Computed values

HSE06 run on MgZn3(NH2)4F4 (P1) finished: net magnetization = 0.0 Bohr magnetons per atom
HSE06 run on Al2BiAs (I-42d, #122) finished: calculated E_gap = 1.4 eV
r2SCAN run on Fe4AlSi3 (Im-3m, #229) finished: atomic volume = 10 Å^3/atom
r2SCAN run on TbFeSi (P4/nmm, #129) (remark: 4f moments left out) finished: maximum magnetic moment on an individual atom = 2.36 μB, saturation magnetic polarisation Js = 0.00 T, magnitude of the spin polarization at the Fermi level = 0.00 %, energy advantage of parallel spin alignment over the best alternative arrangement = -35 meV per magnetic atom [experiment: saturation moment per atom 1.37 μB (PbFCl type)]
DD-RSH-CAM with spin-orbit coupling run on LaBiAl2O6 (Cmc2_1, #36) finished: calculated E_gap = 5.0 eV
r2SCAN run on Zr5In7Ga5Sn3 (Cccm) finished: net magnetization = 0.0 Bohr magnetons per atom
a search for other structures (r²SCAN, from learned potentials' guesses) run on Mo2N (P6_3/mmc, #194) finished: energy of the lowest competing structure found in a search relative to this crystal = -11 meV per atom
HSE06 run on SnTe (R-3, #148) finished: calculated E_gap = 0.7 eV [experiment: SnTe (Fm-3m): band gap 0.2 eV]